DFT results

Crystal, Space group, Functional, Result, observed
rhombohedral Sn2InSb, "R3m, No. 160", r2SCAN, mean atomic volume 35 Å³ per atom, -
cubic TiMnBa2O6, "Fm-3m, No. 225", "r2SCAN+U, with HSE06's ε∞", highest phonon frequency at Γ with the non-analytical term correction 706 cm^-1; greatest of the three principal refractive indices 2.52, -
orthorhombic BeIrB3, "Pmn21, No. 31", "r2SCAN with the gap of HSE06, with independent particles", largest principal refractive index at 1550 nm 3.57, -
HfO2, Pnma, PBE0, mean atomic volume 14 Å³ per atom, HfO2 (P21/c): volume 11.53 Å³/atom (diffraction)
gahnite (Al2ZnO4), -, r2SCAN, E_form -2.9 eV/atom, "formation enthalpy -2071 kJ/mol, or -3.0668 eV/atom (298 K)"
monoclinic Ac2Te3S2(20-1) slab, "C2, No. 5", r2SCAN, surface energy 0.3 J m-2, -
Cr2C, Pnnm, r2SCAN, mean atomic volume 11 Å³ per atom, -
hexagonal Ti4GeN3(10-11) slab, "P63/mmc, No. 194", r2SCAN, surface energy 1.8 J m-2, -